Calculated properties

Compound & Space group & Theory & Volume [Å³/atom] & measured \\
\hline
2H-BaNiO3 & P63/mmc & r2SCAN & 13 & volume = 13.20 Å³/atom (diffraction) \\
NaFe$_3$O$_5$ & Pnnm & r2SCAN+U & 11 & - \\
Sr$_3$Mg$_2$Al$_9$ & Immm & HSEsol & 22 & - \\
hexavanadium tridecaoxide & P$\bar{1}$ & HSE06 & 11 & V6O13 (Pc): volume = 11.52 Å³/atom (95 K, diffraction) \\
CrVW$_2$O$_8$ & Cmmm & r2SCAN+U & 11 & - \\
Cs$_2$Ba$_2$O$_3$ & R$\bar{3}$m & r2SCAN+rVV10 & 25 & - \\
Al2CS & R-3m & r2SCAN & 16 & - \\
RaSrNI & R$\bar{3}$m & r2SCAN+rVV10 & 30 & - \\
Ba$_4$Ge$_3$O$_{10}$ & Cmce & r2SCANh & 14 & - \\
ordered Mg$_{0.8}$Hg$_{0.2}$S & I4/m & r2SCAN & 18 & - \\
MgZn7O8 & Cm & r2SCAN & 12 & - \\
IrOs$_3$Te$_8$ & R$\bar{3}$ & r2SCAN+rVV10 & 22 & - \\